Calculated properties

At the rev-vdW-DF2 level, Se (C2/c) shows a conduction-band effective mass of 0.63 m0.
In the lab, unstrained Zn2GeO4 (R-3) shows a highest zone-centre phonon of 802 cm⁻¹ (micro-Raman). At the DFT (PBEsol) level, rhombohedral Zn2GeO4 (-3% [0001] uniaxial strain, lateral dimensions fixed) (remark: without LO-TO splitting) shows a highest-frequency Γ mode without LO–TO splitting of 794 cm-1.
According to hybrid DFT (HSE06), NaMg2AlSeS3 (Cm) (+2% biaxial strain in the (010) plane, other dimensions held) has a ⟨d_NN⟩ of 2.402 Å, a shortest Se–X distance (X in the first shell) of 2.401 Å and a distance from selenium to the furthest atom in its first coordination sphere of 2.857 Å.
According to DFT (LDA), BeSc2SiN4 (I-42m) (on the lattice of BeAl2SiN4) has a hole conductivity effective mass (directional harmonic mean) of 1.312 m0.
According to DFT (PBEsol), WTlCl6 (F-43m) has a near-Fermi-level density of states (DOS, window half-width ≈ 0.2 eV) of 0.975 states/eV per atom, a modulus of rigidity (Hill average) of 4.70 GPa, a Young's modulus (Voigt–Reuss–Hill average) of 12.57 GPa, a single-crystal elastic constant C11 of 16.35 GPa, a single-crystal elastic constant C12 of 11.17 GPa and a single-crystal elastic constant C44 of 7.00 GPa.
At the r2SCAN+D3(BJ) level, ordered GaTe0.5S0.5 (P3m1) (P3m1 configuration, 17% heteroatomic pairs) shows a total energy with respect to the P-3m1 configuration with 0% unlike-atom pairs of 0.239 meV/atom.
Measurements on TiS2 (1T, P-3m1) find a band gap of 0.17 eV. At the DFT (PBEsol) level, cubic TiS2 shows a calculated energy gap of 0.0 eV.
According to hybrid DFT (HSE06), Ir4SiGe (Pmn21) has a calculated energy gap of 0.0 eV.